Calculated properties

LiH2AsOF6 (Imma), neutral Li vacancy, 44-atom cell by r2SCAN+rVV10 (remark: doubtful: differences from other cells or methods may come from unequal k-meshes, smearings or other settings) → highest spin moment of any atom 0.196 μB
RhCaSb2 (P4/nmm, no. 129), (100) face, 10.8 Å film by HSE12 (remark: doubtful) → density of states N(E) averaged over approximately E_F ± 0.2 eV 0.240 states/eV per atom
La2AuSb4 (P-4m2), neutral Sb-on-Au antisite, 28-atom cell by HSE06 → density of states N(E) averaged over approximately E_F ± 0.4 eV 0.302 states/eV per atom
RhKRb2Cl6 (P-3m1, no. 164), sulfur atom occupying a chlorine lattice site, 1 in 18 by MACE-MPA-0 (machine-learned potential) → ΔE_sub 2.06 eV
Ag2GeTe3 (Cmc21), (010) surface, 11.4 Å film by PBEsol → VBM depth below vacuum 4.90 eV
Ti2Al2BaO8 (P-3, no. 147) by HSEsol+SOC → theoretical min. direct gap 6.638 eV
Al3P2As (Pm), neutral Li interstitial, 48-atom cell, from the pure elements by rev-vdW-DF2 (remark: doubtful: it includes the strain energy of another functional's geometry) → defect formation energy 0.23 eV
VZnO3 (P-1, no. 2) by PBEsol → Voigt–Reuss–Hill shear modulus 24.71 GPa, Hill Young's modulus E_H 64.86 GPa, highest spin moment of any atom 0.770 μB, Voigt-Reuss-Hill Poisson ratio ν_VRH 0.312, polycrystalline longitudinal elastic wave velocity v_l 4.763 km/s, polycrystalline shear wave velocity 2.489 km/s
AlAu2Zr (Fm-3m, no. 225), hafnium atom occupying a zirconium lattice site, 1 in 8 by r2SCAN → lattice parameter a 6.606 angstrom, mean distance between the dopant and its 8 nearest neighbours 2.816 angstrom, relative change in volume per atom -0.193 %
GeBiSbTe4 (C2/m) by r2SCAN+rVV10 → formation energy per atom -0.15 eV/atom
Cu2Hf (P6/mmm, no. 191), (11-20) face, 12.7 Å film by PBEsol → vacuum work function 4.37 eV
InGa6P3As4 (P1), neutral Ga vacancy (site 3 of 6), 28-atom cell, from the pure elements by PET-OMat-S (machine-learned potential) → defect formation energy 3.18 eV
beta-silver gallate, (100) face, 8.2 Å film by PBEsol → theoretical band gap 0.29 eV; vs experimental value: bulk AgGaO2 (Pna21): band gap = 2.19 eV (powder)
Ti3Zr3Ge2P (P-62m, no. 189), neutral interstitial boron atom, 27-atom cell by optB88-vdW → density of states N(E) averaged over approximately E_F ± 0.4 eV 0.554 states/eV per atom
Co2FeSi (Fm-3m), Rh substituting for Co, 1 in 16 by HSE06 → density of states N(E) averaged over approximately E_F ± 0.4 eV 0.114 states/eV per atom, spin polarisation near the Fermi level 99.72 %, net μ_spin per cell 48 μB, highest spin moment of any atom 3.335 μB
Cu4Y3Si2 (C2/m, no. 12), (001) face, 15.3 Å film by HISS (remark: doubtful: the cells may differ in a second way, such as a distortion that only some of them made, so their differences needn't come from the stated change) → density of states N(E) averaged over approximately E_F ± 0.2 eV 0.352 states/eV per atom
Ba3Ru2NiO9 (P-3m1) by HSE06 (remark: not the ground state) → theoretical widest band gap in the vicinity of the Fermi level 1.806 eV, theoretical electronic gap between occupied and empty levels 1.806 eV, highest spin moment of any atom 1.783 μB
SnZrS4 (Pmn2_1, no. 31), indium atom occupying a tin lattice site, 1 in 4 by r2SCAN+rVV10 → ΔE_sub 0.58 eV
SnAgMg (I4/mmm, no. 139), (110) face, 9.0 Å film by LDA → density of states N(E) averaged over approximately E_F ± 0.2 eV 0.282 states/eV per atom
Hg3ZnBa8As2P6 (P1, no. 1) by r2SCAN (remark: doubtful: it includes the strain energy of another functional's geometry) → mixing energy relative to Ba4Hg2AsP3 and Ba4Zn2AsP3 in the P1 structure 4.162 meV atom⁻¹
Cu5Ni4 (I4/mmm, no. 139), (101) face, 9.5 Å film by r2SCAN → mean distance to the closest neighbouring atom 2.412 angstrom, film thickness t from the outermost nuclear positions 8.349 angstrom, shortest interatomic contact 2.346 angstrom
RuCa6O8 (I4/mmm, no. 139), neutral interstitial hydrogen atom, 30-atom cell by BEEF-vdW → net μ_spin per cell 3 μB, highest spin moment of any atom 1.338 μB
AlRh8Mg4Si3 (Pm-3m, no. 221) by PBEsol → density of states N(E) averaged over approximately E_F ± 0.4 eV 0.238 states/eV per atom, Voigt–Reuss–Hill shear modulus 98.46 GPa, Hill Young's modulus E_H 252.5 GPa, max. Γ phonon freq. (computed cell) 410.6 1/cm, mixing energy relative to MgRh2Si and MgRh2Al in the Fm-3m structure -25.98 meV atom⁻¹, Voigt-Reuss-Hill Poisson ratio ν_VRH 0.282
Al8Mg3Ca (P3m1, no. 156), neutral vacant aluminum site (site 4 of 4), 36-atom cell, from the pure elements by PET-OMat-S (machine-learned potential) → defect formation energy 0.75 eV